* intermetallic CoNiAl2 in P2/m, monoclinic: GGA-PBE DOS near EF (about ±0.2 eV) 0.695 states/eV per atom, ⟨vF⟩ 3.392 10⁵ m/s, spin polarisation in the vicinity of the Fermi level -37.79 %, largest atomic spin magnetic moment 0.737 Bohr magnetons
* Cu2NiO4 in Imma, -1.5% biaxial strain in the (001) plane, other dimensions held: PW91 DOS near EF (about ±0.4 eV) 0.683 states/eV per atom, total energy per atom referenced to zero strain 4.651 meV/atom, mean in-plane stress (negative in compression) -5.300 GPa
* Cd2SSe in P-4m2, tetragonal: GGA-PBEsol lowest optical phonon frequency at Γ (imaginary shown as negative) 48.24 cm^-1
* indium gallium selenide InGaSe2 in P3m1, trigonal, -3% axial strain in the [11-20] direction: PET-MAD-S 1.6+D3(BJ) (machine-learned potential) volume 26 Å^3/atom
* SnGe3Si2N8 in Pm: LDA (remark: doubtful: it includes the strain energy of another functional's geometry) E_f -0.6 eV/atom
* intermetallic LiPdGa2 in P4/mmm, tetragonal, P4/mmm-type order, 33% pairs of dissimilar atoms: r²SCAN theoretical electronic band gap 0.0 eV
* intermetallic Ga3Al in I4/mmm, tetragonal, at 16 GPa: PET-OMat-S (machine-learned potential) volume 15 Å^3/atom
* Cr6CoCu in P-6m2: GGA-PBE DOS near EF (about ±0.2 eV) 1.516 states/eV per atom, spin polarisation in the vicinity of the Fermi level -13.81 %, largest atomic spin magnetic moment 0.597 Bohr magnetons
* Sn2GeSi in Pmm2, orthorhombic, biaxially strained by -1.5% in the (001) plane: PET-OMat-S (machine-learned potential) volume 28 Å^3/atom
* TiNbMo4 in P2/m, at 6 GPa: LAK DOS near EF (about ±0.2 eV) 0.737 states/eV per atom
* BN in P-6m2, +3% biaxial strain in the (0001) plane: r²SCAN theoretical lowest direct band-gap energy E_dir 4.850 eV; vs experiment: BN (hexagonal layered, P63/mmc): smallest direct gap 6.36 eV (film, 300 K, photocurrent excitation spectroscopy)
* marcasite-type osmium diphosphide in Pnnm, orthorhombic, +1.6% axial strain in the [010] direction: GGA-PBEsol total energy per atom referenced to zero strain 5.949 meV/atom, uniaxial stress σ (positive in tension) 8.117 GPa